B2GeNb4Sn in P-6m2, hexagonal | DFT-PBEsol | volume: 15.3 Å³/atom
V-Ni-Rh compound V4NiRh3 in Amm2, orthorhombic | DFT-r2SCAN | volume: 13.1 Å³/atom
TmNi2P2 (thulium nickel phosphide) in I4/mmm, tetragonal | DFT-PBEsol | volume: 13.5 Å³/atom
Ir2CoNiRh2Al8 in Imm2 | MACE-MPA-0 (machine-learned potential) | volume: 14.5 Å³/atom
H3SBr in R3m | HSE06+D3 | volume: 15.8 Å³/atom
Cs2InBiI6 (cesium indium bismuth iodide) in R3, rhombohedral | r2SCAN0 (remark: doubtful) | volume: 49.2 Å³/atom
Be3CuSe2Te2 in C2, monoclinic | PET-MAD-S 1.6 (machine-learned potential) | volume: 20.5 Å³/atom
Sn2Se3 in R-3c | PET-OMAD-S (machine-learned potential) | volume: 27.3 Å³/atom
Sc3BiTe2 (scandium bismuth telluride) in Immm, orthorhombic | DFT-PBEsol | volume: 25.0 Å³/atom
Mn4ZnGaC2 (manganese zinc gallium carbide) in P-6m2, hexagonal | DFT-PBEsol | volume: 10.7 Å³/atom
Ag3Te2 in P-421m | DFT-r2SCAN | volume: 26.3 Å³/atom
Al-Co-Ni compound Al12CoNi2 in C2/m, monoclinic | DFT-PBEsol | volume: 15.1 Å³/atom
Hf-Ti-V compound HfTiV10 in C2/m, monoclinic | HISS | volume: 14.2 Å³/atom
BaCa2MgO8SiSn in P3, trigonal | DFT-HSE06 | volume: 13.5 Å³/atom
Pd-Au compound Pd7Au3 in C2/m, monoclinic | DFT-PBEsol | volume: 15.2 Å³/atom
Ba2CuO7Si2 in P-42_1m, tetragonal | r2SCAN+D4 | volume: 15.1 Å³/atom; vs lab value: volume 15.19 Å³/atom (diffraction)
Sr2MnBiO6 (strontium manganese bismuth oxide) in C2/m, monoclinic | DFT-PBEsol | volume: 13.0 Å³/atom
La-Y-Ag-Au compound La2Y6AgAu3 in I4mm, tetragonal | DFT-PBEsol | volume: 26.0 Å³/atom
Y4HfN5 (yttrium hafnium nitride) in I4/m, tetragonal | DFT-PBEsol | volume: 13.5 Å³/atom
Cs2Rb2Cd4Sb3As in I4mm | DFT-PBEsol | volume: 33.3 Å³/atom
CaPb2Br6 (calcium lead bromide) in C2/m, monoclinic | r2SCAN+rVV10 | volume: 33.3 Å³/atom
Pt-Mg-Ga compound Pt4MgGa5 in Cm, monoclinic | DFT-HSE06 | volume: 16.6 Å³/atom
Mg-Sc-Ir-Ni compound MgScIrNi in F-43m, cubic | DFT-PBEsol | volume: 15.0 Å³/atom
Ir-Ni compound Ir3Ni4 in I4/mmm, tetragonal | DFT-r2SCAN | volume: 12.2 Å³/atom